1. potassium gold(III) chloride in No. 140: PET-OMAD-S+D3(BJ) (machine-learned potential) volume 26.5 Å³/atom [experimental value: KAuCl4 (P21/c): volume = 27.61 Å³/atom (diffraction)]
2. TaW in No. 65: PBE volume 17.0 Å³/atom
3. ordered Mg₀.₅Zn₀.₅Rh₂O₄ in No. 216: PBE volume 11.4 Å³/atom
4. Cs₂In₂Br₃F₃ in No. 160: PBEsol volume 28.1 Å³/atom